Simulation summary

We ran r2SCAN on lithium technetium chloride (Li2TcCl6) (C2/m, #12) and found that its formation energy is -1.5 eV per atom.

We ran PBE on strontium osmium iridium arsenide (SrOs3Ir3As4) (P-6m2, #187) and found that its formation energy is -0.1 eV per atom.

When KHgF2 (I4/mmm) is calculated with r2SCAN, the theoretical least direct gap is 2.35 eV.

When AgCuS3Si (Cc, #9) is calculated with r2SCANh, the theoretical least direct gap is 2.54 eV and the density is 4.26 g/cm³.

We ran r2SCAN on yttrium iron antimonide (Y6FeSb2) (P-62m, #189) and found that its formation energy is -0.6 eV per atom.

We ran r2SCAN on sodium mercury vanadium oxide (NaHgVO4) (Cmcm, #63) and found that its shear modulus is 28 GPa and its Young's modulus is 74 GPa.

When Br2Pt2Se (C2/c, #15) is calculated with r2SCAN+rVV10, the magnetic moment is 0.0 μB per atom.

We ran PBE on rubidium yttrium fluoride (RbY2F7) (Fd-3m, #227) and found that its volume is 17 Å³ per atom.

We ran r2SCAN+U+rVV10 on Ni2SiO4 (dinickel orthosilicate) (Cmmm, #65) and found that its density is 5.15 g/cm³ and its energy above competing phases is 93 meV/atom. Experimentally, Ni2SiO4 (olivine, Pnma) has a density of 4.921 g/cm³ (X-ray cell).

We ran PBE on manganese aluminum fluoride (MnAlF5) (Cmcm, #63) and found that its density is 3.33 g/cm³, its energy above competing phases is 11 meV/atom and its cohesive energy is 4.88 eV/atom. Experimentally, MnAlF5 (Ama2) has a density of 3.52 g/cm³ (pycnometry).

We ran HSE06 on HfSSe (R3m, #160) and found that its theoretical least direct gap is 2.46 eV.

When AsFeNiO5 (C2/c, #15) is calculated with r2SCAN+U, the largest altermagnetic splitting is 0.43 eV, the mean altermagnetic splitting is 0.103 eV and the lead of the best altermagnetic order over the best other is 11.8 meV per magnetic atom.

We ran r2SCAN+rVV10 on cesium indium bromide (CsInBr2) (Amm2, #38) and found that its density is 4.73 g/cm³, its energy above competing phases is 43 meV/atom and its cohesive energy is 2.96 eV/atom.

When intermetallic Ti2VFe4Al (R-3m, #166) is calculated with r2SCAN, the volume is 12 Å³ per atom.

We ran r2SCAN+rVV10 on 1T-NbSe2 (P-3m1) and found that its magnetic moment is 0.0 μB per atom.

We ran HSE06 on BaSi(BO3)2 (R-3c) and found that its theoretical least direct gap is 6.76 eV.

We ran HSE06 on magnesium tin fluoride (MgSn2F6) (P21/c, #14) and found that its theoretical band gap is 4.8 eV.

We ran r2SCAN on potassium platinum telluride (K2PtTe2) (Immm, #71) and found that its volume is 33 Å³ per atom.

When CNNbTi (R3m, #160) is calculated with r2SCAN, the volume is 10 Å³ per atom.

When Fe2TiO5 (Cmcm) (compare: mixture) is calculated with LDA against the same mixture, the energy in LDA above the mixture of its competing phases is 144 meV per atom.

When BaCrS4Si (I-4, #82) is calculated with r2SCAN+rVV10, the volume is 24 Å³ per atom.

We ran r2SCAN on sodium lead selenide (NaPb2Se3) (Immm, #71) and found that its volume is 27 Å³ per atom.

We ran r2SCAN on intermetallic YNi2Be3 (P6/mmm, #191) and found that its density is 5.29 g/cm³, its energy above competing phases is 32 meV/atom, its cohesive energy is 4.47 eV/atom and its states at Fermi level is 0.42 per eV per atom.

We ran PBE+U linear response on strontium copper cobalt oxide (Sr2CuCoO4) (Pmmm, #47) (transition: Néel) and found that its Curie-Weiss temperature by linear response is -110 K.

We ran r2SCAN+rVV10 on CaI2OSr (C2/m, #12) and found that its formation energy is -2.4 eV per atom.

We ran r2SCAN+rVV10 on K3NO4 (R3m, #160) and found that its volume is 17 Å³ per atom. Experiment gives K3NO4 (Pnma) a volume of 15.38 Å³/atom (diffraction).

We ran r2SCAN on V2CoB6 (P6/mmm) and found that its largest atomic moment is 1.53 μB, its magnetisation is 0.00 T, its size of the spin polarisation at Fermi level is 0.0 % and its lead of parallel spins over the best other order is -45 meV per magnetic atom.

When BiCl3 (bismuth(III) chloride) (Cmc21, #36) is calculated with HSE06, the theoretical least direct gap is 4.10 eV.

We ran r2SCAN+D4 on BrS2 (Pban, #50) and found that its density is 2.34 g/cm³.

When CoF4 (cobalt(IV) fluoride) (I-43m, #217) is calculated with r2SCAN+U, the formation energy is -1.6 eV per atom.

When intermetallic Ca3LaCu (Cmcm, #63) is calculated with r2SCAN, the volume is 36 Å³ per atom.

We ran r2SCAN+U on lead iron oxide (Pb2Fe2O5) (Fdd2, #43) and found that its magnetic moment is 0.0 μB per atom.